Simulation summary

HSE06 predicts that Al₃Li₂NaSb₂Te₂Br₂ in P3m1, trigonal has a computed electronic band gap of 0.00 eV.

HSE06 gives BeZn₃O₄ in Pmn2₁, orthorhombic a computed electronic band gap of 3.50 eV.

HSE06 gives Mg2Ge3As2Te in P-4m2 a computed electronic band gap of 0.28 eV.

HSE06 gives LiSn2O3(OH)3 in Cm a computed electronic band gap of 4.88 eV.

HSE06+D3 gives YClF₂ in Cmcm, orthorhombic a computed electronic band gap of 6.65 eV.

HSE06 predicts that LaSr₁₂Ba₄AsS₁₆ in P1̄, triclinic has a computed electronic band gap of 1.66 eV.

HSE06 predicts that Rb₂TeO₄ in C2/m, monoclinic has a computed electronic band gap of 4.60 eV.

r2SCAN predicts that Pt₅Ir₃P₃ in R3m, rhombohedral has a computed electronic band gap of 0.00 eV.

DD-RSH-CAM predicts that Si2P2H7 in P-1 has a computed electronic band gap of 5.24 eV.

HSE06 predicts that Hf₇Li₈N₁₂ in C2/m, monoclinic has a computed electronic band gap of 2.19 eV.

Experimentally, SnO2 (rutile, P42/mnm) has a band gap of 3.8 eV (powder, UV-vis-NIR diffuse reflectance). HSE06 predicts that SnO₂ in P2₁/c, monoclinic has a computed electronic band gap of 3.11 eV.

G0W0 with spin-orbit coupling predicts that GaIn₅Zn₆As₆Te₆ in Pmm2, orthorhombic has a computed electronic band gap of 1.14 eV.